| formula | space group | system | functional | remark | net spin moment [μ_B/atom] | expt. |
|---|---|---|---|---|---|---|
| SnCo₂Ag | Pmm2, No. 25 | - | PBEsol | - | 0.55 | - |
| antifluorite potassium hexachlororhenate(IV) | Fm3̄m, No. 225 | - | r2SCAN | not the ground state | 0.33 | - |
| CoCr₃S₄Br₄ | - | 2D sheet, +2.4% uniaxial strain along the shortest lattice vector | PBE+U | - | 0.92 | - |
| cubic barium ruthenium trioxide | - | - | PW91 | - | 0.35 | saturation moment per atom = 0.16 μB (3C cubic perovskite) |
| CoMn₃ | P4/mmm, No. 123 | - | PBE | doubtful | 1.45 | - |
| Sn₆Mn₆Hf | P6/mmm, No. 191 | - | r2SCAN | - | 1.08 | - |
| Cr₂YRbO₆ | P4/mmm, No. 123 | AFM, alternating (100) planes | HSE06 | - | 0.00 | - |
| CoCuCsF₆ | Imma, No. 74 | - | PBE+U | - | 0.56 | - |